DFT results

* ZnS (zinc sulphide) (space group #8), neutral Sᵢ, 30-site supercell: AM05 calculated widest gap near the Fermi level 1.392 eV, calculated gap between filled and empty levels 1.392 eV [experiment: undoped ZnS (phase not stated): band gap 3.7 eV (bulk)]
* BiSbSe₂Te (space group #160): PBE+D3(BJ) calculated widest gap near the Fermi level 0.356 eV, calculated gap between filled and empty levels 0.356 eV [experiment: BiSbSe2Te (alloy, R-3m): band gap 0.26 eV (5 K, onset of infrared transmittance)]
* GaAs (gallium arsenide) (space group #119), at a (001) biaxial strain of -3%: DFT-PBEsol calculated widest gap near the Fermi level 0.495 eV, calculated gap between filled and empty levels 0.495 eV [experiment: unstrained GaAs (phase not stated): band gap 1.43 eV (near room temperature)]
* Zn₂Cd₂Se₃Te (space group #156), neutral V_Cd (next to 4 Se), 32-site supercell: DFT-HSE06 (remark: doubtful: the moment doesn't fit the electron count, so bands are partly filled on this k-mesh) calculated widest gap near the Fermi level 1.557 eV, calculated gap between filled and empty levels 0.000 eV, net spin moment of the cell 1 μB, largest spin moment on one atom 0.220 μB
* LaYTa₂O₈ (space group #3): DFT-r2SCAN calculated widest gap near the Fermi level 4.427 eV, calculated gap between filled and empty levels 4.427 eV
* HgP₄ (space group #14), Si_P (next to 2 P), 1 of 24 replaced: PBEsol+D3(BJ) calculated widest gap near the Fermi level 0.569 eV, calculated gap between filled and empty levels 0.000 eV
* WMo3Se6Te2 (space group P3m1), Bi substituting for Te (site 1 of 2), 1 in 6: PBE+D3(BJ) calculated widest gap near the Fermi level 0.376 eV, calculated gap between filled and empty levels 0.000 eV
* Ga₅BP₆ (space group #156): HSE06@PBE calculated widest gap near the Fermi level 1.292 eV, calculated gap between filled and empty levels 1.292 eV
* ScAgO₂ (space group #194), neutral V_Sc, 32-site supercell: HSEsol calculated widest gap near the Fermi level 2.262 eV, calculated gap between filled and empty levels 0.000 eV, net spin moment of the cell 3 μB, largest spin moment on one atom 0.413 μB [experiment: undoped ScAgO2 (R-3m): optical gap 3.8 eV (powder, diffuse reflectance)]
* Pb₃ZrTi₂O₉ (space group #25): DFT-HSE06 calculated widest gap near the Fermi level 3.547 eV, calculated gap between filled and empty levels 3.547 eV
* SnSe₂ (tin diselenide), free-standing 2D crystal, biaxially strained in-plane by +0.5%: DFT-HSE06 calculated widest gap near the Fermi level 1.459 eV, calculated gap between filled and empty levels 1.459 eV
* ordered Mg₀.₂₅Zn₀.₇₅O (space group #160), neutral V_Zn (site 3 of 3), 32-site supercell: DFT-PBE (remark: doubtful: the moment doesn't fit the electron count, so bands are partly filled on this k-mesh) calculated widest gap near the Fermi level 1.127 eV, calculated gap between filled and empty levels 0.000 eV [experiment: Mg0.25Zn0.75O (alloy, P63mc): band gap 3.83 eV (film, optical absorption)]
* ordered Hf₀.₅Ti₀.₅O₂ (space group #26), neutral V_O (next to 2 Ti), 24-site supercell: DFT-HSE06 calculated widest gap near the Fermi level 3.184 eV, calculated gap between filled and empty levels 1.558 eV [experiment: Hf0.5Ti0.5O2 (orthorhombic, Pbcn): optical gap 3.42 eV (film, as deposited, indirect allowed transition, XPS Hf:Ti 0.48:0.52, optical absorption)]
* ordered Hf₀.₇₅Zr₀.₂₅S₂ (space group #164), neutral V_S (site 1 of 4), 36-site supercell: PBE+D3(BJ) (remark: doubtful) calculated widest gap near the Fermi level 0.661 eV
* rock-salt lead selenide (space group #225): DFT-HSE06 calculated widest gap near the Fermi level 0.759 eV, calculated gap between filled and empty levels 0.759 eV [experiment: band gap 0.27 eV (cubic, 300 K)]
* ordered Mg₀.₅Zn₀.₅O (space group #156): DFT-r2SCAN calculated widest gap near the Fermi level 2.004 eV, calculated gap between filled and empty levels 2.004 eV [experiment: Mg0.5Zn0.5O (alloy): band gap 4.5 eV (film, metastable solid solution)]